{"formula": "YbIn3", "sg": "Pm-3m", "xc": "r²SCAN+rVV10", "cohesive energy [eV per atom]": 3.05}
{"formula": "FeOCl", "sg": "Pmmn", "xc": "optB88-vdW, Reuss's bound, as under hydrostatic pressure", "bulk modulus [GPa]": 31, "experiment": "bulk modulus 45 GPa (FeOCl type, 6 K, XRD equation of state)"}
{"formula": "Ti2GeC MAX phase", "sg": "P63/mmc", "xc": "vdW-DF-cx", "formation energy [eV per atom]": -0.92}
{"formula": "rock salt KBr", "sg": "Fm-3m", "xc": "LAK", "calculated band gap [eV]": 5.07, "experiment": "band gap 7.6 eV"}
{"formula": "m-LaVO4", "xc": "revPBE", "highest phonon at Γ with LO-TO splitting [cm⁻¹]": 892}
{"formula": "β-HfB2O5", "xc": "r²SCAN0", "lattice constant a [Å]": 4.365, "lattice constant b [Å]": 6.869, "lattice constant c [Å]": 8.923, "cell angle β [degrees]": 90.73, "experiment": "a = 4.384, b = 6.905, c = 8.973 Å (X-ray diffraction, on the paper's own axes)"}
{"formula": "fluorite UO2", "xc": "AM05", "spin moment of U [μB]": 1.65, "experiment": "ordered moment 1.82 μB (for U, neutron diffraction)"}
{"formula": "Li2EuGeS4", "sg": "I-42m", "xc": "DFT (LDA)", "calculated band gap [eV]": 0.06, "experiment": "band gap 2.54 eV (tetragonal)"}
{"formula": "Ba2YbTaO6", "sg": "Fm-3m", "xc": "r²SCANh", "lattice constant a [Å]": 8.385, "experiment": "a = 8.39 Å (diffraction)"}
{"formula": "nickelphosphide (Ni3P)", "xc": "revTPSS", "magnetic moment [μB per atom]": 0.00}
{"formula": "rock-salt SrTe", "sg": "Fm-3m", "xc": "PBE+D3", "bulk modulus [GPa]": 36, "experiment": "bulk modulus 40 GPa"}
{"formula": "CuF", "sg": "F-43m", "xc": "rev-vdW-DF2", "formation energy [eV per atom]": -0.85}
{"formula": "CsSmCdSe3", "sg": "Cmcm", "xc": "r²SCAN-L", "formation energy [eV per atom]": -1.54}
{"formula": "alpha-FeP4", "xc": "revPBE", "lattice constant a [Å]": 4.643, "lattice constant b [Å]": 13.757, "lattice constant c [Å]": 7.056, "cell angle β [degrees]": 101.48}
{"formula": "tetragonal BiOCl", "sg": "P4/nmm", "xc": "r²SCAN+rVV10", "lattice constant a [Å]": 3.887, "lattice constant c [Å]": 7.377, "experiment": "a = 3.883, c = 7.347 Å (tetragonal)"}
{"formula": "Th2Se5", "sg": "Pbcn", "xc": "HSEsol", "formation energy [eV per atom]": -1.79}
{"formula": "pyrope garnet Mg3Al2Si3O12", "xc": "revPBE+D3", "lattice constant a [Å]": 11.469, "experiment": "a = 11.459 Å (298 K, X-ray powder diffraction at 25 °C)"}
{"formula": "NbFeSb half-Heusler", "xc": "AM05", "spin moment of Nb [μB]": 0.00, "spin moment of Fe [μB]": 0.00}
{"formula": "demicheleite-(Cl) (BiSCl)", "xc": "DFT (LDA)", "lattice constant a [Å]": 7.572, "lattice constant b [Å]": 3.930, "lattice constant c [Å]": 9.702, "experiment": "a = 7.7, b = 4, c = 9.87 Å (diffraction, on the paper's own axes)"}
{"formula": "o-SiP", "xc": "optB88-vdW", "formation energy [eV per atom]": -0.15, "experiment": "formation enthalpy -62 kJ/mol, or -0.321 eV/atom (298 K, relative to white phosphorus)"}
{"formula": "TaCl4", "sg": "C2/m", "xc": "hybrid DFT (HSE06)", "formation energy [eV per atom]": -1.45, "experiment": "formation enthalpy -705 kJ/mol, or -1.461 eV/atom (monoclinic, 298 K)"}
{"formula": "LaRhO3", "sg": "Pnma", "case": "using the r²SCAN-relaxed structure", "xc": "evGW0", "calculated band gap [eV]": 1.80, "experiment": "band gap 1.6 eV (perovskite, approximate value)"}
{"formula": "sulvanite Cu3NbS4", "sg": "P-43m", "xc": "DFT (r2SCAN)", "volume [Å³ per atom]": 20.6, "experiment": "volume 20.80 Å³/atom (294 K, diffraction)"}
{"formula": "cubic V3Si", "xc": "optB86b-vdW", "formation energy [eV per atom]": -0.46, "experiment": "formation enthalpy -37 kcal/mol, or -0.401 eV/atom (A15, 298 K)"}